DFT results

compound & space group & system & functional & remark & result & experimental value \\
\hline
CoNiAc$_2$O$_6$ & R$\bar{3}$ & transition: Curie & r2SCAN linear response, Monte Carlo & - & Curie temperature from linear-response exchange parameters 277 K & - \\
SrCa4O5 & R-3m & - & r²SCAN & - & mean atomic volume 14.4 Å³ per atom & - \\
Pd$_2$RhLa & P4/mmm & - & GGA-PBE & - & magnetization M 0.00 μ_B/atom & - \\
VOF & P21/c & - & r2SCAN+U fit to orders, Monte Carlo & - & Curie point from a fit to magnetic orderings 182 K & - \\
GdPd5PtBi & P4/mmm & - & r²SCAN & - & shear modulus 51 GPa; Young's modulus (Y) 137 GPa & - \\
GaNiAcLaO$_6$ & Cm & - & r2SCAN+U & - & calculated density 8.20 g/cc; energy relative to the most stable decomposition products 34 meV/atom & - \\
BiRbCs$_2$F$_6$ & Fm$\bar{3}$m & - & GGA-PBE & - & mean atomic volume 24.9 Å³ per atom & volume 22.96 Å³/atom (diffraction) \\
rocksalt LaN & - & - & GGA-PBE & - & formation enthalpy -1.27 eV/atom & formation enthalpy -299.4 kJ/mol, or -1.552 eV/atom (298 K) \\
defect chalcopyrite Al$_2$CdS$_4$ & I$\bar{4}$ & - & HSEsol & - & calculated minimum direct energy gap 3.98 eV; calculated density 3.14 g/cc; energy relative to the most stable decomposition products 22 meV/atom & band gap 4.2 eV (tetragonal, approximate), density 3.06 g/cm³ (thiogallate) \\
K$_2$Si$_5$S$_{11}$ & P1 & - & r2SCAN+rVV10 & - & formation enthalpy -0.93 eV/atom & - \\
AlNdBa$_2$O$_5$ & P2$_1$ & - & HSE & 4f moments left out & magnetization M 0.00 μ_B/atom & - \\
WCuO$_3$F$_2$ & Cc & - & r²SCAN & - & max. AM spin splitting 0.16 eV; mean altermagnetic spin-splitting energy ⟨ΔE⟩ 0.022 eV; altermagnetic (AM) stabilisation energy ΔE = min(E$_{non}$-AM) − min(E$_{AM}$) 0.1 meV per magnetic atom & - \\